We ran HSE06@PBE on Ge2SSe in Pmn21 (+0.8% biaxial strain in the (010) plane) and found that its calculated lowest direct band-gap energy E<sub>dir</sub> is 1.731 eV. As measured, unstrained Ge2SSe (alloy, Pnma) has a smallest direct gap of 1.38 eV (polarised absorption and photoreflectance). When C<sub>26</sub>H<sub>17</sub>F<sub>2</sub>NO<sub>4</sub> in No. 2 (at 2 GPa) is calculated with HSE06+D3(BJ) (remark: doubtful: the cell isn't fully relaxed), the calculated energy band gap is 3.76 eV. When Co<sub>2</sub>CrRu<sub>3</sub> in No. 38 is calculated with r2SCAN, the ρ is 10.83 g/cm^3, the average nearest-neighbor distance is 2.519 Å, the unit cell dimension a is 4.110 Å, the lattice parameter b is 2.622 Å, the lattice constant c is 13.46 Å and the mean distance between the chromium site and the 12 closest atoms is 2.549 Å. We ran HSE06 on Pb3S2Te in C2/c and found that its cell volume per atom is 29.3 Å^3/atom. We ran PET-OMat-S (machine-learned potential) on chalcopyrite silver aluminum selenide (-0.8% uniaxial strain along [110]) and found that its E(ε) − E(0) is 0.231 meV per atom and its σ<sub>uniaxial</sub> (tensile > 0) is -0.396 GPa. We ran PBEsol on Zn5SeTe4 in I-4 and found that its unit cell dimension a is 9.458 Å, its lattice constant c is 5.981 Å, its ρ is 5.688 g/cm^3 and its average nearest-neighbor distance is 2.540 Å. We ran HSE06+D3(BJ) on BrI in Cmcm (started as Cmc21) (remark: doubtful: it includes the strain energy of another functional's geometry) and found that its formation energy per atom is -0.35 eV per atom. As measured, BrI (Cmc21) has a formation enthalpy of -10.5 kJ/mol, or -0.0544 eV/atom (298 K). When CoNi<sub>5</sub> in No. 65 is calculated with PBEsol, the total magnetic moment per atom is 0.80 μB per atom. We ran GW (G₀W₀@HSE06) on Kr (krypton) in No. 194 and found that its calculated energy band gap is 11.81 eV. When Kr (solid) is measured, the band gap is 11.6 eV (ionization to conduction band bottom). When Fe2Pt in P-3m1 is calculated with HSE12, the total magnetic moment per atom is 2.38 μB per atom. We ran LDA on BFeY in No. 129 (+1% biaxial strain in the (001) plane) and found that its average DOS within approximately ±0.2 eV of the Fermi level is 1.077 states/eV per atom and its maximum local spin moment is 0.000 μB. We ran HSE06 on Mg<sub>4</sub>NiSc<sub>5</sub> in No. 123 (+2% uniaxial strain along [001], other dimensions held) and found that its average DOS within approximately ±0.2 eV of the Fermi level is 0.587 states/eV per atom, its E(ε) − E(0) is 1.968 meV per atom and its σ<sub>uniaxial</sub> (tensile > 0) is 1.376 GPa. We ran r2SCAN on SrYMg4Pt2 in Amm2 and found that its cell volume per atom is 23.0 Å^3/atom. When AuRuTi<sub>4</sub> in No. 123 (+1.2% uniaxial strain along [001]) is calculated with PBEsol, the reflectance at 589 nm is 62.05 %, the index of refraction at 589 nm is 3.709, the k (589 nm) is 4.113, the index of refraction at 193 nm is 1.158 and the k (193 nm) is 2.417. We ran PBEsol on CuGaSr<sub>2</sub> in No. 160 and found that its average DOS within approximately ±0.2 eV of the Fermi level is 0.836 states/eV per atom and its average v<sub>F</sub> is 3.006 10⁵ m/s. When FeNiPt<sub>6</sub> in No. 123 is calculated with PBEsol+DMFT, the maximum long-time d-shell magnetic moment in the paramagnetic phase is 2.915 μB and the largest equal-time local magnetic moment of any d shell is 3.067 μB. We ran MACE-MPA-0 (machine-learned potential) on TiMoTaC3 in P3m1 and found that its elastic stiffness c44 is 223.0 GPa, its isotropic Poisson ratio (VRH) is 0.251, its aggregate compressional wave velocity V<sub>P</sub> is 7.821 km s⁻¹, its speed of sound (shear waves, polycrystal) is 4.511 km s⁻¹ and its Θ<sub>D</sub> (elastic) is 679.0 K. We ran r2SCAN on AsCa<sub>2</sub>Cs<sub>2</sub>P in No. 99 (on the lattice of Cs2Sr2PAs) and found that its calculated lowest direct band-gap energy E<sub>dir</sub> is 1.767 eV. We ran PBEsol on Al<sub>3</sub>Ir<sub>2</sub>Nb in No. 123 and found that its incompressibility is 204 GPa. When RbCaH3 in Pm-3m (+0.8% biaxial strain in the (001) plane) is calculated with evGW@r2SCAN, the calculated lowest direct band-gap energy E<sub>dir</sub> is 7.397 eV. We ran GW (G₀W₀@r2SCAN) on MgAl<sub>2</sub>O<sub>4</sub> (magnesium aluminate) in No. 160 (-3.6% uniaxial strain along [11-20]) and found that its calculated lowest direct band-gap energy E<sub>dir</sub> is 7.620 eV. We ran HSE06 on Br<sub>3</sub>Cd<sub>3</sub>Sb in No. 6 and found that its calculated energy band gap is 1.38 eV. We ran PBEsol on Mg<sub>2</sub>SSe in No. 115 and found that its calculated lowest direct band-gap energy E<sub>dir</sub> is 2.707 eV. When CoTaTi in No. 69 is calculated with PBEsol, the average DOS within approximately ±0.2 eV of the Fermi level is 1.151 states/eV per atom.